r²SCAN gives ordered Ba₀.₇₅Sr₀.₂₅Pt₂ (R3m, No. 160) a mean atomic volume of 20.9 Å³/atom. r2SCAN shifted to the HSE06 gap predicts that Tl2TiW3O12 (R-3m) has a photon energy at which the direct absorption coefficient reaches 1 μm⁻¹ of 4.12 eV, a theoretical blueshift of the absorption onset from the bandgap of 0.21 eV, a photon energy at which the direct absorption coefficient reaches 10 μm⁻¹ of 4.52 eV, an absorption coefficient at 589 nm from direct transitions of 0.00 per μm and an ideal solar cell efficiency η (thickness L = 0.5 μm, direct absorption) of 0.0 %. r²SCAN predicts that PdY₆Zn (I4/mmm, No. 139) has an Y 4d projected DOS at the Fermi level (states/eV per Y atom) of 1.00, a Pd 4d projected DOS at the Fermi level (states/eV per Pd atom) of 0.30 and a Zn 3d projected DOS at the Fermi level (states/eV per Zn atom) of 0.014. HSE06 gives K₃O₈P₂Pu (P2₁/m, No. 11) a theoretical bandgap of 3.64 eV. r2SCAN+rVV10 gives Br₇Pu₃Se (P3m1, No. 156) a magnitude of the Pu spin magnetic moment with spin-orbit coupling of 4.62 Bohr magnetons and a total spin moment (SOC included) of 14.57 μB per formula unit. r²SCAN gives Zn (R-3m) a mean atomic volume of 14.6 Å³/atom. In experiments on Zn (P63/mmc), the volume is 15.21 Å³/atom (diffraction). r²SCAN gives cubic inverse Heusler Mn2RhSn (F-43m) a DOS at EF with SOC of 0.39 per eV per atom. r²SCAN gives Cs₃F₆Ru (C2/m, No. 12) an energy above the convex hull of 13 meV/atom, an E_coh of 3.97 eV atom⁻¹ and a mass density of 4.73 g/cm3. r2SCAN+U gives NiGa2VO6 (C2/c) an elastic stiffness C46 of 11.3 GPa. r2SCAN+rVV10 shifted to the HSE06 gap predicts that Br₆Li₂NaTl₃ (C2/m, No. 12) has a static refractive index n(0) of 2.06, an ε_inf of 4.23, a RI at 589 nm of 2.14, an optical anisotropy Δn in the long-wavelength limit of 0.106, an optical anisotropy Δn (589 nm) of 0.126 and a νd of 18. r²SCAN gives Al₂Mn (Cmmm, No. 65) a Mn 3d projected DOS at the Fermi level (states/eV per Mn atom) of 0.56 and an Al 3p projected DOS at the Fermi level (states/eV per Al atom) of 0.11. r2SCAN+U predicts that PbNi2F9 (C2) has a Pb 6s electron count per atom (filled states) of 0.8, a centroid of the occupied Pb 6s PDOS (E_VBM = 0) of -8.00 eV, a Pb 6p electron count per atom (filled states) of 0.6, a centroid of the occupied Pb 6p PDOS (E_VBM = 0) of -4.72 eV, a Ni 3d electron count per atom (filled states) of 8.0 and a centroid of the occupied Ni 3d PDOS (E_VBM = 0) of -2.66 eV. r²SCAN predicts that monoclinic double perovskite InNbO₆Sr₂ has an average Sr Bader charge of 1.63 e, an average In Bader charge of 1.98 e, an average Nb Bader charge of 2.86 e and an average O Bader charge of -1.35 e. r²SCAN predicts that AlNi₅Y (Pnma, No. 62) has a magnetic moment of 0.00 μ_B/atom. r²SCAN predicts that ordered Ba₀.₅Sr₀.₅AgZn (P3̄m1, No. 164) has a ρλ along the worst axis of 32.0 ×10⁻¹⁶ Ω m². r²SCAN gives FeOsP₂Rb (I4̄m2, No. 119) a principal component of the electric field gradient at the phosphorus site of -2.12 ×10²¹ V/m² and a η of the EFG at P of 0.41.